[r2SCAN+D3(BJ)] C14H12O8S4 (space group P-1, no. 2), +1.2% strain applied along the [100] axis: unit-cell edge length a = 6.940 Å, b-axis lattice constant = 7.711 Å, unit cell dimension c = 8.361 Å, theoretical density = 1.723 g/cm^3, mean nearest-neighbor separation = 1.249 Å, shortest H–X distance (X in the first shell) = 1.086 Å [measured: C14H12O8S4 (P-1): a = 6.867, b = 7.878, c = 8.434 Å (single crystal, 100 K, single-crystal X-ray diffraction, on the paper's own axes)]
[GGA-PBEsol] Fe6Pt5Ni intermetallic (space group Immm, no. 71), under biaxial strain of -1% in the (100) plane: calculated Eg = 0.00 eV
[SCAN] BaSr2CaSb2O (space group I4mm) (remark: doubtful: it includes the strain energy of another functional's geometry): ΔHf = -1.75 eV per atom
[PET-OMat-S (machine-learned potential)] gold copper aluminum telluride Au2CuAlTe4 (space group C2, no. 5): atomic volume = 29.3 A^3/atom